Calculated properties

PBEsol run on Zr₃TiO₈ [Pmm2, no. 25] finished: ΔH_f = -3.39 eV per atom
B3PW91 run on niobium diarsenide (NbAs₂) [C2/m, no. 12], C2 starting geometry (remark: doubtful) finished: computed electronic band gap = 0.50 eV [experimental value: band gap = 0 eV (a metal, no gap)]
PET-MAD-S 1.6 (machine-learned potential) run on ScInCS [P2/m], +1.5% uniaxial strain along [001] finished: cell volume per atom = 16.1 Å³ per atom
HLE16 run on Cs₂ThI₆ [Fm3̄m, no. 225] (remark: doubtful) finished: harmonic average of the effective mass of holes over crystal directions = 1.780 m_e
LDA run on PdSnS₄ [P2/m, no. 10] (remark: doubtful: it relaxed to a cell whose proportions differ from the given one's by over 8%) finished: cell volume per atom = 18.4 Å³ per atom
HSE06 run on chalcostibite copper antimony disulfide [Pnma, no. 62], at p = 1.5 GPa finished: cell volume per atom = 20.4 Å³ per atom [experimental value: CuSbS2 (Pnma) at ambient pressure: volume = 20.70 Å³/atom (diffraction)]
HSE06 run on Y₄Co₂Sn₅ [C2/m, no. 12], biaxial ε_∥ = -1%, (010) plane finished: electronic density of states near the Fermi level (within about 0.4 eV) = 0.423 states/eV per atom, total energy per atom referenced to zero strain = 2.157 meV atom⁻¹, average in-plane normal stress (+ tensile, − compressive) = -1.602 GPa
r2SCAN run on NaCrF₆ [Fm3̄m, no. 225], with the lattice vectors of NaMoF₆ (remark: doubtful: the average over energy may be far from the value at the Fermi level itself, and can even change the other way) finished: electronic density of states near the Fermi level (within about 0.2 eV) = 0.992 states/eV per atom
PBEsol run on NbV₅ [P3̄m1, no. 164] finished: electronic density of states near the Fermi level (within about 0.2 eV) = 1.628 states/eV per atom
rSCAN run on Sn3PtS8 [P-3m1] finished: effective mass of electrons = 0.55 m_e
AM05 run on RuAl2 [Fddd], +3.6% uniaxial strain along [010] (remark: doubtful: the gap is so narrow that the bands may be crossed or inverted) finished: computed lowest direct bandgap = 1.190 eV
WC run on CrGa [Fd-3m] finished: ΔH_f = 0.14 eV per atom
HSE06 run on triiron boride (Fe₃B) [I4̄2m, no. 121], biaxial ε_∥ = +1.5%, (001) plane finished: net magnetic moment μ = 1.96 μB/atom
HSE06 run on NbRhCoCu [F-43m] finished: electronic density of states near the Fermi level (within about 0.2 eV) = 0.179 states/eV per atom, Fermi-surface average of v_F = 4.635 10⁵ m/s
PET-OMAD-S (machine-learned potential) run on HfZrN₂ [C2/m, no. 12] finished: B_0 = 254 GPa
PBEsol run on Cs₂AgAuS₂ [P6̄m2, no. 187] finished: density = 6.242 g/cc, mean NN distance = 2.861 Å, a = 4.308 Å, c-axis length = 10.51 Å, average of the 3 shortest interatomic distances from the S site = 2.487 Å
MS2 run on Hf₂ZrNbO₈ [C2/m, no. 12] finished: electronic density of states near the Fermi level (within about 0.4 eV) = 0.440 states/eV per atom
PBEsol run on Mg4CuO5 [Immm] finished: ΔH_f = -2.34 eV per atom
rev-vdW-DF2 run on selenium dioxide (SeO₂) [P2₁2₁2₁, no. 19], at p = 2 GPa finished: effective mass of electrons = 0.76 m_e
rev-vdW-DF2 run on hafnium ditelluride (HfTe₂) [P6₃mc, no. 186] finished: cell volume per atom = 30.4 Å³ per atom
G0W0+BSE run on rutile magnesium fluoride [P4₂/mnm, no. 136], biaxial ε_∥ = +3%, (110) plane finished: E_b (lowest direct exciton) = 1.657 eV, lowest bright exciton energy = 9.654 eV, index of refraction at 589 nm (excitons included) = 1.380 [experimental value: unstrained MgF2 (P42/mnm): refractive index = 1.384 (middle of the visible)]
r2SCAN run on palladium sulfide (PdS) [P6₃/mmc, no. 194], (0001) plane strained biaxially by +2%, remaining dimensions unchanged finished: electronic density of states near the Fermi level (within about 0.2 eV) = 0.534 states/eV per atom, total energy per atom referenced to zero strain = 10.79 meV atom⁻¹, average in-plane normal stress (+ tensile, − compressive) = 5.130 GPa
PBEsol run on Y2ScBiS6 [C2/m], on the lattice of Y2LuScS6 (remark: doubtful: the gap is so narrow that the bands may be inverted) finished: harmonic average of the effective mass of holes over crystal directions = 0.891 m_e
PET-MAD-S 1.6 (machine-learned potential) run on Mg₂Hg₅STe₆ [Cm, no. 8] finished: lowest zone-centre optic mode frequency (negative when imaginary) = 17.26 cm⁻¹